Computed values

With DFT (LDA), we obtain for TiO₂ (space group P6₃/mmc) (remark: doubtful) a hole effective mass (harmonic mean over directions) of 1.355 m_0. When TiO2 (anatase, I41/amd) is measured, the hole mass is 0.8 m_e (298 K).

Calculations on R-Nb₂O₅ with PET-OMAD-S (machine-learned potential) yield an average volume per atom of 14 Å^3/atom. As measured, it has a volume of 14.64 Å³/atom (diffraction).

Calculations on MnCoSn₂ (space group P2/m) with MACE-MPA-0 (machine-learned potential) yield a frequency of the lowest Γ-point optical mode (negative values denote imaginary frequencies) of 57.16 1/cm.

With DFT-PBE, we obtain for ordered V₃Al₀.₅In₀.₅ (space group Pm3̄) a D_calc of 6.340 g cm⁻³, an avg. NN distance rNN of 2.413 Å, a cell parameter a of 4.894 Å and an average nearest-neighbor distance at the 14-coordinate V site of 2.845 Å.

Calculations on Pt₃Cd₃Ga₂ (space group Pmm2) (uniaxially strained by +0.8% along [001]) with DFT-PBE yield a cell parameter a of 4.181 Å, a unit-cell parameter b of 7.252 Å, a D_calc of 11.86 g cm⁻³, an avg. NN distance rNN of 2.626 Å, a minimum distance from Ga to its nearest neighbors of 2.430 Å and a longest center-to-vertex distance in the Ga coordination polyhedron of 2.931 Å.

Calculations on ordered Hf₀.₂₅Zr₀.₇₅O₂ (space group P4̄m2) ((001) in-plane biaxial strain of +3%, no out-of-plane cell relaxation) with DFT-PBE yield a calculated lowest direct band-gap energy E_dir of 3.738 eV.

Calculations on Zr₂AgCuSi₄ (space group P4̄m2) (uniaxially strained by +0.5% along [110]) with DFT-PBEsol yield an average volume per atom of 16 Å^3/atom.

With SCAN, we obtain for MnPtSe₂ (space group P3̄m1) (same cell size and shape as MnPtTe₂) a DOS within ~0.4 eV of EF of 0.701 states/eV per atom and a maximum local spin moment of 4.398 Bohr magnetons.

With PET-OMAD-S (machine-learned potential), we obtain for NbC (space group P6₃/mmc) (remark: without LO-TO splitting) a highest Γ-point phonon frequency of 644 1/cm.

Calculations on CuSbTe₂ (space group Pmn2₁) with PBE+D3(BJ) yield an average volume per atom of 24 Å^3/atom.

With Stillinger-Weber (force field), we obtain for an ultrathin sheet of ordered W₀.₅Mo₀.₅Se₂ (biaxially strained in plane by -2%) a frequency of the lowest Γ-point optical mode (negative values denote imaginary frequencies) of 122.1 1/cm.

With DFT-PBEsol, we obtain for LiInS2 (space group P3m1) a compression modulus of 37 GPa.

Calculations on an ultrathin sheet of MoS₂ with Stillinger-Weber (force field) yield a mean in-plane stiffness (2D Young's modulus) of 97.74 N/m.

Calculations on Ga (space group I-43d) (-0.8% uniaxial strain along [111]) with DFT-r2SCAN yield a DOS within ~0.2 eV of EF of 0.370 states/eV per atom, a strain energy of -0.300 meV atom⁻¹ and a tension-positive uniaxial stress of -0.133 GPa.

Calculations on type-VIII clathrate Si (uniaxially strained by +2.4% along [001]) with DFT-PBE yield an average volume per atom of 23 Å^3/atom. As measured, unstrained Si (Fd-3m) has a volume of 20.02 Å³/atom (diffraction).

Calculations on HfSn₂GeO₈ (space group Imm2) with GLLB-SC yield a hole effective mass (harmonic mean over directions) of 1.919 m_0.

Calculations on ordered In₀.₅Ga₁.₅NAs (space group Pm) (biaxial ε∥ = +2.25%, (001) plane) with WC yield a DOS within ~0.2 eV of EF of 0.101 states/eV per atom, a strain energy of 9.436 meV atom⁻¹ and a mean biaxial stress (tension positive) of 3.702 GPa.

Calculations on BP₂N (space group Pmm2) with DFT-HSE06 yield a calculated E_gap of 0.0 eV.

Calculations on HfMoN₂ (space group P6̄m2) with PET-OMat-S (machine-learned potential) yield a C44 of 164.3 GPa, a Poisson's ratio νH in the Hill approximation of 0.274, a longitudinal wave velocity of the polycrystalline aggregate of 6.426 km/s, a polycrystalline shear wave velocity of 3.584 km/s and a θD from the mean sound velocity of 532.7 K.

Calculations on ordered Ti₀.₅Zr₀.₅O₂ (space group R3̄m) with PW91 yield a formation energy per atom of -3.3 eV per atom. In experiments on ZrTiO4 (Pbcn), the formation enthalpy is -2024.1 kJ/mol (298 K).

With PBE+D3(BJ), we obtain for WMoS2Te2 (space group Pm) a cell parameter a of 6.075 Å, a unit-cell parameter b of 3.245 Å, a c-axis length of 13.33 Å, a D_calc of 7.574 g cm⁻³, an avg. NN distance rNN of 2.522 Å and a cell angle beta (conventional cell) of 91.67 degrees.

With DFT-r2SCAN, we obtain for ScPt3B (space group Pm-3m) (remark: doubtful: the average over energy may be far from the value at the Fermi level itself, and can even change the other way) a DOS within ~0.2 eV of EF of 0.586 states/eV per atom.

With HSE06@PBE, we obtain for ordered InGa₀.₅Al₀.₅O₃ (space group Cm) (uniaxially strained by +2.4% along [100]) a calculated E_gap of 2.8 eV.

Calculations on ordered In₀.₇₅Ga₀.₂₅Te (space group I422) (biaxial ε∥ = +1.5%, (110) plane) with PET-MAD-S 1.6 (machine-learned potential) yield an average volume per atom of 33 Å^3/atom.